Computed values

1. SiSe2 in I-42d: r2SCAN+D3(BJ) volume 25.5 Å³/atom [lab value: SiSe2 (Ibam): volume = 28.25 Å³/atom (diffraction)]